Computed values

[AM05] In3B3P5As in P3m1, trigonal, Ga atom occupying a B lattice site (next to 3 As and 1 P), 1 in 9: N(E) within ~0.4 eV of E_F = 0.106 states/eV per atom
[PBEsol] InBr in Cmcm: lattice constant a = 4.466 Å, b = 12.03 Å, length of lattice vector c = 4.500 Å; vs lab value: a = 4.46, b = 12.39, c = 4.73 Å (diffraction, on the paper's own axes)
[HISS] ordered Co2VSi0.5Ge1.5 in Amm2, orthorhombic (remark: doubtful: the cells may be in different spin or electronic states, so their differences needn't come from the stated change): N(E) within ~0.4 eV of E_F = 0.210 states/eV per atom, spin polarization around the Fermi energy = 27.77 %, largest local magnetic moment (spin contribution) = 2.616 μB
[PBEsol] Rh4Pd in Immm, orthorhombic, (001) surface plane, 20.2 Å film: N(E) within ~0.2 eV of E_F = 1.669 states/eV per atom